DFT results

Crystal, Space group, Case, Method, Remark, Result, measured
Ga4Sb2AsP, #111, keeping the In4Sb2AsP lattice, DFT-LDA, -, calculated band gap Eg 0.00 eV, -
Al3In2CuO8, #8, "-1.5% equibiaxial strain in (001), other strain components zero", DFT-LDA, -, mean nearest-neighbour distance 1.857 Å; distance from oxygen to the closest atom in its first coordination shell 1.753 Å; maximum first-shell O–neighbour separation r_max 2.085 Å, -
gamma-HMnO2, #14, under 4 GPa pressure, r2SCAN meta-GGA, -, net magnetization 0.00 μB/atom, -
LiMnSeTe, Cm, -, DFT (PBE), -, net magnetization 0.00 μB/atom, -
Ga4PAs2Sb, #8, -, DFT (PBEsol), -, min. optical phonon freq. at Γ (imag. as negative) 45.61 cm⁻¹, -
YAgCs2Cl6, #225, keeping the Cs2NaYCl6 lattice, DFT (PBEsol), without LO-TO splitting, maximum zone-center phonon frequency (no LO-TO splitting) 284 cm⁻¹, -
YScBN3, C2/m, -, r2SCAN meta-GGA, -, mh* (harmonic average over directions) 1.172 mₑ, -
MoFe2, #194, -, CHGNet 0.3.0 (machine-learned potential), -, cell volume per atom 12.1 Å^3/atom, -
CdBaAsF, #129, keeping the BaCdPF lattice, optB88-vdW, -, calculated Eg^dir 1.157 eV, -
HfNbTi2O8, Cmm2, +4.5% shear strain between [100] and [001], DFT (PBEsol), -, highest spin moment of any atom 0.221 μ_B; strain-induced change in total energy 8.214 meV/atom; σ_shear 5.171 GPa, -
PtCeSi2, #63, "+1% equibiaxial strain in (100), other strain components zero", DFT (PBE), -, N(E) within ~0.2 eV of EF 1.532 states/eV per atom; degree of spin polarisation around EF 60.24 %; highest spin moment of any atom 0.404 μ_B; strain-induced change in total energy 3.458 meV/atom; ⟨σ∥⟩ (tension positive) 2.833 GPa, "PtCeSi2 (Cmcm): ordered moment = 0.45 μB (for Ce, averaged over a spin-density wave, at 0.3 K, by neutron diffraction, on a polycrystal)"
WHfN2, #187, keeping the TiWN2 lattice, DFT (PBEsol), -, N(E) within ~0.2 eV of EF 0.196 states/eV per atom; avg. Fermi velocity vF 3.218 10⁵ m/s, -
Al2YbYO6, #164, -, DFT (PBEsol), -, cell volume per atom 11.4 Å^3/atom, -
Sn5Si3, P-43m, -, DFT-LDA, -, arithmetic mean of the Voigt and Reuss shear moduli 37.83 GPa; Young's modulus (Voigt–Reuss–Hill average) 93.68 GPa; c11 96.81 GPa; c12 41.06 GPa; c44 46.42 GPa; ν_VRH 0.238, -
GaCuOSe, #160, -, DFT (PBEsol), -, N(E) within ~0.2 eV of EF 0.394 states/eV per atom; avg. Fermi velocity vF 3.047 10⁵ m/s, -
rutile MgF2, -, -2.4% equibiaxial strain in (001), DFT (PBEsol), -, calculated band gap Eg 7.08 eV, unstrained MgF2 (P42/mnm): optical gap = 11.8 eV (single crystal)